molybdic anhydride, two-dimensional crystal by HSE03 -> electron affinity 6.54 eV
tungsten antimonide WSb2 in C2/m, No. 12 by r2SCAN -> volume 21.5 Å³/atom
ordered MgS0.4Se0.4Te0.2 in I-4m2, No. 119 by mBJ -> calculated smallest direct gap 3.234 eV
Hf-Co-Sn compound HfCoSn in P-62c, No. 190 by PBE -> volume 17.4 Å³/atom
Ge5Si7 in Cm, +0.5% biaxial strain in the (001) plane by PBEsol -> volume 21.4 Å³/atom
chromium boride Cr3B4 in Immm, No. 71, under biaxial strain of +4.5% in the (100) plane by optB86b-vdW -> volume 8.4 Å³/atom; vs lab value: unstrained Cr3B4 (Immm): volume 8.20 Å³/atom (diffraction)
tantalum tungsten telluride TaWTe4 in P-6m2, No. 187, +1.5% shear deformation between [1-100] and [0001] by rev-vdW-DF2 -> density of states within about 0.2 eV of the Fermi level 0.545 states/eV per atom, energy relative to the unstrained cell 0.342 meV/atom, shear stress 0.275 GPa
SnPbSeTe in P21/m, No. 11, +2.4% biaxial strain parallel to (100), zero out-of-plane strain by LDA -> mean in-plane stress, positive in tension 2.356 GPa
beta-cobalt metal by LDA -> net magnetic moment 1.63 μB/atom; vs lab value: saturation moment per atom 1.7 μB (fcc, bulk phase value)
lanthanum iridium silicide LaIr3Si2 in P6/mmm, No. 191, under biaxial strain of -2% in the (0001) plane by r2SCAN -> energy relative to the unstrained cell 16.98 meV/atom, mean in-plane stress, positive in tension -8.106 GPa
monoclinic LiYO2, under biaxial strain of +2.4% in the (001) plane by PBE -> mean electron effective mass 0.47 m_e
copper indium oxide in P3m1, No. 156, under biaxial strain of -1.5% in the (0001) plane by PBEsol+U -> density of states within about 0.2 eV of the Fermi level 0.374 states/eV per atom, mean Fermi velocity 1.904 10⁵ m/s
Fe-Ru-Pd-Ni compound Fe2RuPd2Ni3 in Pmm2, No. 25, +1.5% biaxial strain parallel to (010), zero out-of-plane strain by PBE -> net magnetic moment 1.20 μB/atom
scandium aluminum phosphide ScAlP2 in R-3m, No. 166 by PBE -> density 3.165 g/cm³, mean distance to the nearest neighbour 2.568 Å, lattice constant a 3.674 Å, lattice constant c 18.03 Å, mean distance from the P site to its 6 nearest neighbours 2.601 Å
ordered Mg2Ge0.5Si0.5O4 in P3m1, No. 156 by PBEsol -> formation energy -2.63 eV/atom
Zn5C2Te in P-62m, No. 189 by PBE -> bulk modulus 71 GPa